Au (Fm-3m) by PBE => mean atomic volume 18 Å³/atom; vs expt.: volume 16.96 Å³/atom (diffraction)
Sc₂MnS₄Cl₂ (I4/mmm), [110], [001] shear strain component = +0.75% by LDA (remark: doubtful: the average over energy may be far from the value at the Fermi level itself, and can even change the other way) => spin polarization near the Fermi level 86.22 %
Pd₂Si (Fm3̄m) by LDA => enthalpy of formation -0.7 eV atom⁻¹; vs expt.: Pd2Si (P-62m): formation enthalpy -240.2 kJ/mol
Sn₂PtS₅Se (Cm) by LDA => m_h* (harmonic average over directions) 0.414 mₑ
Ge₂InGaTe₅ (P3m1), +1.5% (0001) biaxial strain by LDA (remark: doubtful) => N(E) within ~0.2 eV of E_F 0.329 states/eV per atom
Ta₂Nb₄C₃ (Cm) by SevenNet-0 (machine-learned potential) => lowest ω_opt(Γ) (< 0 if imaginary) 94.88 cm⁻¹
ScAl₃N₄ (Cm), Cm site ordering, fraction of unlike pairs = 46% by PBE => mass per unit volume 3.264 g/cm^3, average nearest-neighbour interatomic distance 1.929 angstrom, lattice parameter along the a axis 10.14 angstrom, b 6.491 angstrom, lattice parameter c 7.570 angstrom, β angle of the conventional unit cell 132.0 deg
MgPbSSe (R3m), -2.4% equibiaxial strain in (112̄0), other strain components zero by PBE => m_h* (harmonic average over directions) 0.279 mₑ, total energy per atom referenced to zero strain 12.45 meV/atom, mean in-plane normal stress in the tension-positive convention -3.643 GPa